Calculated properties

- trigonal GaInSe₂ (No. 164), Cd incorporated on the In sublattice (Cd_In), 1/8 substitution: PBE+D3(BJ) lattice parameter along the a axis 3.913 Å, c lattice constant 16.19 Å, ⟨d_NN⟩ (dopant site, 4-fold coordination) 2.618 Å, change in cell volume per atom -0.858 %
- trigonal Zn₂HgS₃ (No. 156): r2SCAN meta-GGA lattice parameter along the a axis 3.908 Å, c lattice constant 19.59 Å
- triclinic AlIn₆As₇ (No. 1): r2SCAN meta-GGA lattice parameter along the a axis 4.278 Å, lattice parameter b 9.548 Å, c lattice constant 10.46 Å
- trigonal MoW₃S₃Se₅ (No. 156), Bi incorporated on the Se sublattice (Bi_Se) (site 4 of 5), 1/15 substitution: PBE+D3(BJ) lattice parameter along the a axis 3.225 Å, c lattice constant 25.46 Å, ⟨d_NN⟩ (dopant site, 3-fold coordination) 2.883 Å, change in cell volume per atom 1.270 %
- tetragonal ZrBaO₃ (No. 123), at a (001) biaxial strain of +1.5%: DFT (PBE) lattice parameter along the a axis 4.300 Å, c lattice constant 4.203 Å
- rhombohedral ZnCu (No. 166), Ga incorporated on the Zn sublattice (Ga_Zn), 1/16 substitution: DFT (PBEsol) lattice parameter along the a axis 2.621 Å, c lattice constant 12.51 Å, ⟨d_NN⟩ (dopant site, 12-fold coordination) 2.608 Å, change in cell volume per atom 0.360 %
- trigonal AlGa₂P₃ (No. 156), Si incorporated on the Ga sublattice (Si_Ga) (site 2 of 2), 12.5% Si substitution: DFT (PBEsol) lattice parameter along the a axis 3.857 Å, c lattice constant 9.340 Å, ⟨d_NN⟩ (dopant site, 4-fold coordination) 2.288 Å, change in cell volume per atom -0.767 %
- γ-Y₂Si₂O₇, Zr incorporated on the Y sublattice (Zr_Y), 12.5% Zr substitution: DFT (PBEsol) lattice parameter along the a axis 4.680 Å, lattice parameter b 10.79 Å, c lattice constant 5.576 Å, ⟨d_NN⟩ (dopant site, 6-fold coordination) 2.196 Å, change in cell volume per atom -0.771 %
- monoclinic As₄P (No. 8), Sb incorporated on the As sublattice (Sb_As) (site 3 of 8), 1/24 substitution: PBE+D3(BJ) lattice parameter along the a axis 13.51 Å, lattice parameter b 3.749 Å, c lattice constant 9.216 Å, ⟨d_NN⟩ (dopant site, 3-fold coordination) 2.672 Å, change in cell volume per atom 1.659 %
- C49 ZrSi₂: DFT (PBE) lattice parameter along the a axis 3.705 Å, lattice parameter b 14.80 Å, c lattice constant 3.677 Å, mass density 4.856 g/cc, average distance from each atom to its closest neighbor 2.584 Å, min. internuclear distance 2.419 Å; vs observed: a = 3.706, b = 14.735, c = 3.672 Å (diffraction, on the paper's own axes), density 4880 kg/m³, or 4.88 g/cm³ (orthorhombic)
- rhombohedral NbTaC₂ (No. 166), W incorporated on the Nb sublattice (W_Nb), 1/7 substitution: DFT (PBE) lattice parameter along the a axis 3.164 Å, c lattice constant 15.49 Å, ⟨d_NN⟩ (dopant site, 6-fold coordination) 2.227 Å, change in cell volume per atom -0.550 %
- cubic BN (No. 216): DFT (PBEsol) lattice parameter along the a axis 3.607 Å; vs observed: a = 3.615 Å (zinc blende, high-pressure form)
- defect chalcopyrite HgGa2Se4 (I-4), Al substituting for Ga (site 2 of 2), 1 in 10: DFT (PBEsol) lattice parameter along the a axis 5.741 Å, c lattice constant 10.82 Å, ⟨d_NN⟩ (dopant site, 4-fold coordination) 2.417 Å, change in cell volume per atom -0.046 %
- SnSiC2 (P3m1), Sb substituting for Sn (site 1 of 3), 1 in 9: DFT (PBEsol) lattice parameter along the a axis 3.317 Å, c lattice constant 16.41 Å, ⟨d_NN⟩ (dopant site, 4-fold coordination) 2.079 Å, change in cell volume per atom -0.379 %
- tetragonal TiHfO₄ (No. 119), at a (001) biaxial strain of -1.6%: DFT (PBEsol) lattice parameter along the a axis 3.823 Å, c lattice constant 10.23 Å
- TiCl₃, 2D sheet: DFT (PBE) lattice parameter along the a axis 6.090 Å, separation of the outermost nuclei along the surface normal 2.814 Å
- 6R-CaSi₂ (No. 166), Al incorporated on the Si sublattice (Al_Si) (site 1 of 2), 1/16 substitution: r2SCAN meta-GGA lattice parameter along the a axis 3.895 Å, c lattice constant 30.41 Å, ⟨d_NN⟩ (dopant site, 3-fold coordination) 2.416 Å, change in cell volume per atom 1.556 %
- tetragonal In₂CdO₄ (No. 141), N incorporated on the O sublattice (N_O), 1/16 substitution: DFT (PBEsol) lattice parameter along the a axis 6.511 Å, c lattice constant 9.237 Å, ⟨d_NN⟩ (dopant site, 4-fold coordination) 2.187 Å, change in cell volume per atom 0.318 %
- cubic Co₄NbTi (No. 216), Hf incorporated on the Nb sublattice (Hf_Nb), 1/4 substitution: DFT (PBEsol) lattice parameter along the a axis 6.628 Å, ⟨d_NN⟩ (dopant site, 16-fold coordination) 2.806 Å, change in cell volume per atom 0.793 %
- rhombohedral Ti₃NbC₄ (No. 166), N incorporated on the C sublattice (N_C) (next to 6 Ti), 1/16 substitution: DFT (PBE) lattice parameter along the a axis 3.091 Å, c lattice constant 30.22 Å, ⟨d_NN⟩ (dopant site, 6-fold coordination) 2.176 Å, change in cell volume per atom -0.355 %
- 2-MnP₄ (No. 2), Ge incorporated on the P sublattice (Ge_P) (site 1 of 4), 1/24 substitution: DFT (PBE) lattice parameter along the a axis 5.146 Å, lattice parameter b 5.853 Å, c lattice constant 5.884 Å, ⟨d_NN⟩ (dopant site, 4-fold coordination) 2.328 Å, change in cell volume per atom 1.334 %
- Sn2PbSi (Pmm2), In substituting for Pb, 12.5% In: DFT (PBEsol) lattice parameter along the a axis 4.434 Å, lattice parameter b 4.476 Å, c lattice constant 6.383 Å, ⟨d_NN⟩ (dopant site, 4-fold coordination) 2.688 Å, change in cell volume per atom -0.873 %
- triclinic FeCaP₂O₇ (No. 2), Si incorporated on the P sublattice (Si_P) (site 1 of 2), 1/8 substitution: DFT (PBEsol) lattice parameter along the a axis 6.451 Å, lattice parameter b 6.494 Å, c lattice constant 6.553 Å, ⟨d_NN⟩ (dopant site, 4-fold coordination) 1.636 Å, change in cell volume per atom 0.393 %
- HfTaN2 (P-6m2): r2SCAN meta-GGA lattice parameter along the a axis 3.028 Å, c lattice constant 5.556 Å